Simulation summary

Compound	Symmetry	Theory	Result	measured
RbSeO2F	Pc	DFT-HSE06	theoretical direct gap Eg^dir 3.81 eV	-
K2TlPO4	Imm2	DFT-HSE06	theoretical direct gap Eg^dir 5.04 eV; density ρ 4.41 g/cm^3; formation energy with respect to competing phases 25 meV per atom	-
LiY3SiSe6S	P2_1	DFT-HSE06	theoretical direct gap Eg^dir 2.75 eV	-
CsSnIBr2	P4/mbm	DFT-HSE06	theoretical direct gap Eg^dir 0.83 eV	CsSnIBr2 (alloy, Pm-3m): band gap = 1.65 eV (optical absorption onset)